Within r²SCAN+rVV10, CaCd2ZnO4 (space group Imma) (remark: doubtful) is found to have a hole mass (harmonic mean over directions) of 0.804 m_e.
MoTiAl₂ (space group P4/mmm) was studied in DFT-PBEsol (remark: doubtful: the cell is unstable against strain in DFT), where its elastic constant C11 equals 146.3 GPa, its elastic constant C12 equals 215.7 GPa, its elastic constant C13 equals 103.1 GPa, its elastic constant C33 equals 250.9 GPa and its elastic constant C44 equals 112.1 GPa.
Within HSE06+D3, PF₅ (space group P6₃/mmc) (under 0.5 GPa) is found to have a calculated band gap of 10.07 eV.
Cd₇Sn₃ (space group C2/m) was studied in BEEF-vdW, where its density of states within about 0.2 eV of the Fermi level equals 0.419 states/eV per atom.
Within vdW-DF3-opt2, Rb3ClBr2 (space group P-3m1) (remark: without LO-TO splitting) is found to have a highest zone-center phonon of 140 cm-1.
TiSi4TaC6 (space group P3m1) was studied in PET-OMAD-S (machine-learned potential) (remark: without LO-TO splitting), where its highest zone-center phonon equals 844 cm-1.
Within DFT (LDA), MgAg₂SiSe₄ (space group I-4) is found to have a calculated band gap of 1.05 eV.
Li₃PTe₄ (space group P-43m) was studied in MVS, where its electron effective mass equals 0.74 m_e.
Within DFT-HSE06, Al₂BiSe (space group R-3m) is found to have an elastic constant C33 of 90.22 GPa, an elastic constant C44 of 32.33 GPa, a Poisson's ratio (Hill average) of 0.323, a longitudinal speed of sound in a polycrystal of 3.930 km/s, a transverse speed of sound in a polycrystal of 2.008 km/s and an elastic Debye temperature of 236.6 K.
In experiments on SnO2 (P42/mnm), the volume is 11.92 Å³/atom (diffraction). rutile SnO₂ was studied in r²SCAN+D3(BJ)-ATM, where its volume equals 12.0 Å³/atom.
Within DFT-r2SCAN, Pd₂Te₂SeS (space group Pm) is found to have a volume of 21.7 Å³/atom.
Within HSE06+D3(BJ), Bi₃SbSe₂Te₄ (space group R3m) is found to have a volume of 30.0 Å³/atom.